GaAl3As4 (Cm) by HSE06@PBE → theoretical smallest direct gap 1.763 eV [lab value: Ga0.25Al0.75As (alloy, F-43m): smallest direct gap 2.42 eV (300 K, Schottky barrier photoresponse)]
tetragonal Hg<sub>2</sub>Ca<sub>2</sub>AsSb (No. 99) by GGA-PBE → formation energy -0.55 eV per atom
wurtzite CdSe (No. 186) by PBE0@PBE → theoretical band gap 2.03 eV [lab value: band gap 1.74 eV (300 K)]
Cu2ZnSnS4 (I-4), +1% biaxial strain in the (001) plane by CHGNet 0.3.0 (machine-learned potential) → volume 20.4 Å³ per atom [lab value: unstrained Cu2ZnSnS4 (I-4): volume 20.02 Å³/atom (293 K, diffraction)]
wurtzite AlAs (No. 186), biaxially strained by +3% in the (0001) plane by r²SCAN → theoretical band gap 1.63 eV [lab value: unstrained AlAs (F-43m): band gap 2.16 eV (approximate)]
monoclinic Pb<sub>6</sub>Se<sub>3</sub>TeS<sub>2</sub> (No. 3) by GGA-PBE (remark: doubtful) → hole mass (harmonic mean over directions) 0.121 m_e
tetragonal Ga<sub>2</sub>AlAs<sub>3</sub> (No. 119) by GW (G0W0@PBE) → theoretical smallest direct gap 1.406 eV
rhombohedral K<sub>2</sub>TaNbO<sub>6</sub> (No. 160) by LDA → volume 12.4 Å³ per atom